Compound  Space group  System  Theory  Result  experimental value
SnBr2F2  C2/c  -  hybrid DFT (HSE06)  calculated bandgap energy 3.7 eV  -
Ca4Bi2O  I4/mmm  interstitial Sr  the study of a defect in DD-RSH-CAM (with r2SCAN+rVV10's lattice and size correction)  deepest defect level from the nearest band edge (DD-RSH-CAM) 0.09 eV  -
double perovskite strontium aluminum tantalate  -  -  hybrid DFT (HSE06)  calculated smallest direct gap 5.23 eV  -
LaAsO$_{3}$  P2$_{1}$/m, no. 11  -  r2SCAN+rVV10, averaged at 300 K  avg. m$_{h}$* 1.27 m_e  -
LiNH$_{3}$I  Cmc2$_{1}$, no. 36  -  hybrid DFT (HSE06)  calculated smallest direct gap 5.24 eV  -
Er3Au4Al4  Immm  -  DFT (r2SCAN)  density ρ 10.76 g/cm^3; energy above the lowest-energy combination of other phases -9 meV per atom; N(E$_{F}$) 0.46 per eV per atom  -
Zn$_{3}$Ba$_{2}$  Immm, no. 71  -  r2SCAN+rVV10  E$_{f}$ -0.2 eV atom⁻¹  -
double perovskite MoZnSr$_{2}$O$_{6}$  I4/m, no. 87  -  an optimally tuned hybrid with spin-orbit coupling  calculated bandgap energy 4.0 eV  band gap = 2.7 eV (powder, diffuse reflectance)
Sn$_{3}$Na$_{4}$S$_{8}$  C2/c, no. 15  -  hybrid DFT (HSE06)  calculated bandgap energy 2.7 eV  -
HgCuAgGeS$_{4}$  I$\bar{4}$, no. 82  -  NEVPT2  position of the ⁴A_2(⁴F) → ⁴T_1(⁴F) band of Co²⁺ 0.737 eV; d–d excitation energy to the ⁴T_1(P) state of Co(II) 2.35 eV  -
CsCl-type RuTi  -  (110) surface plane  the study of adsorption in the RPA (on RPBE's orbitals and structures)  RPA energy of CO bound to a single surface atom minus that at its lowest-energy other site -0.37 eV  -
B2 YAu  Pm-3m  -  DFT (r2SCAN)  net magnetization 0.0 μ_B/atom  -